Simulation summary

DFT (LDA) run on Sn (tin) in P4/nmm, uniaxially strained by -1% along [001] finished: cell volume per atom = 26.9 Å³ per atom [experimental value: unstrained Sn (I41/amd): volume 27.06 Å³/atom (298 K, diffraction)]